DFT results

1. C14 Laves phase BaMg2: DFT-PBE V/N 33.8 Å³ per atom [expt.: volume 34.04 Å³/atom (293 K, diffraction)]
2. Ce2RuInO6 (#123): SevenNet-0 (machine-learned potential) V/N 13.4 Å³ per atom
3. Mg2AsI (#160): DFT (LDA) (remark: without LO-TO splitting) highest Γ-point phonon frequency 349 cm⁻¹
4. CdZnTi2O6 (#146), ε_biax = +1% in the (0001) plane: DFT-PBEsol (remark: doubtful) electron band mass 2.92 m_0
5. InGa3Se4 (P3m1): RPBE+D3 (remark: doubtful: it includes the strain energy of another functional's geometry) heat of formation -0.59 eV atom⁻¹
6. Na8VO6 (P1): PBE+U V/N 15.1 Å³ per atom
7. La2BiAlO6 (I4/m): PET-OMat-S (machine-learned potential) frequency of the lowest Γ-point optical mode (negative values denote imaginary frequencies) -181.2 cm⁻¹
8. InBPSb (#25): WC DOS within ~0.2 eV of EF 0.437 states/eV per atom, avg. Fermi velocity vF 6.919 10⁵ m/s
9. ordered Cd0.5Hg0.5Te (#115): CHGNet 0.3.0 (machine-learned potential) V/N 36.7 Å³ per atom
10. Sn5Cd3O8 (#99): rVV10 V/N 20.3 Å³ per atom
11. ordered Ge0.75Si0.25 (#160): GFN1-xTB (tight binding) V/N 23.7 Å³ per atom
12. Sn4GeS3Te2 (#8): DFT-PBEsol heat of formation -0.34 eV atom⁻¹
13. FeNiBr4 (#12): rev-vdW-DF2 V/N 23.9 Å³ per atom
14. germanium (Ge), two-dimensional (2D) nanosheet: GFN1-xTB (tight binding) (remark: without LO-TO splitting) highest Γ-point phonon frequency 324 cm⁻¹
15. LaTi2RuO6 (#8): SevenNet-l3i5 (machine-learned potential) (remark: doubtful) heat of formation -2.41 eV atom⁻¹
16. Sc2InGaN4 (Pmmm): PBE0 (remark: doubtful: the step to a band edge, which was taken from another method's bands, may not hold here) computed energy band gap 2.23 eV
17. zirconium silicon selenide (ZrSiSe) (#129): MACE-MPA-0 (machine-learned potential) c44 84.95 GPa, polycrystalline Poisson's ratio ν (Hill average) 0.169, polycrystalline P-wave velocity 5.864 km/s, shear sound speed (polycrystalline) 3.702 km/s, Debye temperature from elastic wave velocities 458.1 K
18. ZrSSe, two-dimensional (2D) nanosheet, at the lattice parameters of TiSSe: DFT-HSE06 computed energy band gap 0.00 eV
19. KRbAu2O4 (#38), -3% biaxial strain parallel to (001), zero out-of-plane strain: HSE06@PBE computed lowest direct band-gap energy E_dir 3.836 eV
20. Mg3PAs (Pmm2): PET-OMat-S (machine-learned potential) (remark: without LO-TO splitting) highest Γ-point phonon frequency 354 cm⁻¹
21. AlB3N2P2 (#156), ε_biax = +2.4% in the (0001) plane: r²SCAN+D3(BJ) lattice strain Δd/d0 of the (0001) planes -0.079 %
22. ZrWO4 (#123): vdW-DF-cx computed energy band gap 0.00 eV
23. PbSiC2 (#186): DFT-PBE computed lowest direct band-gap energy E_dir 0.701 eV
24. NaAgCl2 (P4/mmm): SevenNet-0 (machine-learned potential) heat of formation -1.21 eV atom⁻¹